Simulation summary

With SCAN+rVV10, we obtain for a (010) slab of In2Hf (film thickness ~14 Å) a work function Φ of 4.03 eV.
Calculations on the (100) Ni2Co7Ir surface in C2/m, No. 12 (slab thickness = 18.7 Å) with PBEsol yield a work function Φ of 4.48 eV.
Calculations on the (001) CoGe surface in Pnma, No. 62 (slab thickness = 9.1 Å) with HSE06 yield a work function Φ of 4.54 eV.
Calculations on the (100) surface of TiNiGe2 in P4/nmm (3.7 Å film) with PBEsol yield a work function Φ of 4.56 eV.
With HSE06, we obtain for the (100) GaZn2Co2 surface in P4/mbm, No. 127 (slab thickness = 5.9 Å) (remark: doubtful) a work function Φ of 3.97 eV.
With MS1, we obtain for the (110) SnPd5 surface in C2/m, No. 12 (slab thickness = 10.8 Å) a work function Φ of 4.67 eV.
With r2SCAN+D3(BJ), we obtain for a 2D sheet of TiTe2 in P63mc, No. 186 (number of layers: 4) a work function Φ of 4.98 eV. In the lab, TiTe2 (1T-CdI2 type, P-3m1) shows a work function of 5.5 eV ((001) face, very-low-energy electron diffraction).
With r2SCAN, we obtain for the (10-10) Cu2Ti surface in P6/mmm, No. 191 (slab thickness = 3.6 Å) a work function Φ of 4.82 eV.
With MS-PBEl, we obtain for the (11-20) AlPt2Y surface in R-3m, No. 166 (slab thickness = 6.5 Å) a work function Φ of 3.99 eV.
With r2SCAN+rVV10, we obtain for the (100) Sn2NiCu2Au surface in C2/m, No. 12 (slab thickness = 13.0 Å) a work function Φ of 4.64 eV.
Calculations on the (100) AgFrF5 surface in C2/m, No. 12 (slab thickness = 4.4 Å) with HISS yield a work function Φ of 9.36 eV.
Calculations on the (10-10) PtZrSi surface in P63mc, No. 186 (slab thickness = 10.9 Å) with HSE06 (remark: doubtful: the cells may differ in a second way, such as a distortion that only some of them made, so their differences needn't come from the stated change) yield a work function Φ of 4.67 eV.
With vdW-DF3-opt1, we obtain for a (100) slab of CuPd2Zr (~8 Å thick ({110} of the parent tetragonal lattice), outermost Cu replaced by Au) a work function Φ of 4.54 eV.
With PBEsol, we obtain for the (100) Al6GaAg2 surface in C2/m, No. 12 (slab thickness = 8.5 Å) a work function Φ of 4.10 eV.
Calculations on the (110) Pd2TiZr surface in P4/mmm, No. 123 (slab thickness = 8.7 Å) with r2SCAN yield a work function Φ of 3.86 eV.
With r2SCAN, we obtain for the (11-20) Al2Cr3WC2 surface in P3m1, No. 156 (slab thickness = 4.3 Å) (remark: doubtful) a work function Φ of 4.07 eV.
With r2SCAN+SOC, we obtain for the (010) IrTi4Zr surface in C2/m, No. 12 (slab thickness = 4.5 Å) a work function Φ of 4.11 eV.
Calculations on the (10-10) Ga3RhIr2Zr3 surface in P-62m, No. 189 (slab thickness = 6.2 Å) with HISS yield a work function Φ of 3.71 eV.
Calculations on a 2D sheet of VNbS5 in P21/m, No. 11 (1L nanosheet) with HSE12s+SOC (remark: doubtful: the k-mesh, or the interpolation on it, may be too coarse) yield a work function Φ of 5.11 eV.
With r2SCAN+D3(BJ)-ATM, we obtain for the (100) Zn2Pd2Ca surface in I4/mmm, No. 139 (slab thickness = 6.1 Å) a work function Φ of 3.85 eV.
Calculations on the (311) L12-ordered CuAu3 surface (slab thickness = 4.8 Å) with PBEsol yield a work function Φ of 5.15 eV.
Calculations on the (110) AlMn surface in Pm-3m, No. 221 (slab thickness = 14.4 Å) with r2SCAN+rVV10 yield a work function Φ of 4.50 eV.
With r2SCAN+SOC, we obtain for the (001) AuSr2 surface in Pnnm, No. 58 (slab thickness = 11.2 Å) a work function Φ of 2.70 eV.
Calculations on a (110) film of PtAl (about 9 Å thick, with In for the outermost Al) with optB88-vdW yield a work function Φ of 4.21 eV.
With HSE12s, we obtain for the (100) surface of MgTaGe in P4/nmm (11.9 Å film) a work function Φ of 4.23 eV.
Calculations on the (110) GaRh2V surface in P4/mmm, No. 123 (slab thickness = 5.9 Å) with r2SCAN yield a work function Φ of 4.63 eV.
With r2SCAN, we obtain for the (100) PtRh3 surface in I4/mmm, No. 139 (slab thickness = 9.5 Å) a work function Φ of 5.23 eV.
Calculations on a sheet of TaMn2S6 in C2/m (2 layers) with r2SCAN+rVV10 yield a work function Φ of 5.35 eV.
Calculations on a (001) slab of BiPdMg4 (film thickness ~10 Å, plane indexed on the ordered lattice, Cd replacing the outermost Mg atoms) with HISS+SOC yield a work function Φ of 3.85 eV.
With PBEsol, we obtain for a vanadium dopant on a Ti site in a sheet of TiHf2Se6 (1 of 4 replaced) a work function Φ of 5.42 eV.
With PBEsol, we obtain for the (11-20) AuBaO2 surface in R-3m, No. 166 (slab thickness = 8.4 Å) a work function Φ of 4.51 eV.
With r2SCAN, we obtain for the (110) CuAg3 surface in P4/mmm, No. 123 (slab thickness = 8.0 Å) a work function Φ of 4.16 eV.